1. rhombohedral Pb4Sb2S5Te2 [R-3m, rhombohedral], -1.6% uniaxial strain along [1-100]: rev-vdW-DF2 volume 27.6 Å³/atom
2. CaCrSi2O7 [Cmcm]: PBE+U volume 12.6 Å³/atom
3. In3Al3N4As2 [P3m1], +0.75% biaxial strain in the (0001) plane: PBEsol volume 16.9 Å³/atom
4. Ti4VN5 [R-3m], +0.75% biaxial strain in the (11-20) plane: r2SCAN volume 9.4 Å³/atom
5. Nb2VN3 [C2/m]: PBE volume 10.2 Å³/atom
6. orthorhombic LiNO2 [Imm2, orthorhombic]: r2SCAN volume 9.9 Å³/atom
7. hexagonal Ga3ScN4 [P-6m2, hexagonal], at 3 GPa: LDA volume 11.2 Å³/atom
8. quartz (SiO2) [P3221, trigonal], -1% biaxial strain in the (0001) plane: PBE volume 13.2 Å³/atom [lab value: unstrained SiO2 (P3221): volume = 12.58 Å³/atom (298 K, diffraction)]